Calculated properties

1. monoclinic CuBTeSe [Cc, #9]: PBEsol+U hole eff. mass (directional harmonic avg.) 0.224 mₑ, G_Hill 45.32 GPa, Young's modulus E in the Hill approximation 115.3 GPa, Poisson's ratio (Hill) 0.272, v_L (polycrystal) 4.854 km/s
2. ScZrIn [I4mm]: PBEsol+SOC average DOS within approximately ±0.2 eV of the Fermi level 0.723 states/eV per atom, mean Fermi velocity ⟨v_F⟩ 3.295 10⁵ m/s
3. Mg4Sb2O [I4/mmm]: PBEsol G_Hill 32.62 GPa, Young's modulus E in the Hill approximation 84.15 GPa, elastic constant C11 116.0 GPa, elastic constant C12 27.99 GPa, elastic constant C13 49.46 GPa
4. tetragonal Nb3ZnPt4 [I4/mmm, #139]: RPA@r2SCAN E_form -0.53 eV/atom
5. tetragonal Nb2Se [P4/nmm, #129]: SCAN+rVV10 volume per atom 19.0 Å³ per atom [experiment: Nb2Se (C2/m): volume 18.51 Å³/atom (diffraction)]
6. rhombohedral ordered Mg0.75Zn0.25Se [R-3m, #166]: PBEsol CBM effective mass 0.26 mₑ
7. trigonal Ti3RuAl2N2 [P3m1, #156]: PBEsol bulk modulus 163 GPa
8. trigonal WTiC2 [P31m, #157]: PET-OMat-S (machine-learned potential) volume per atom 11.3 Å³ per atom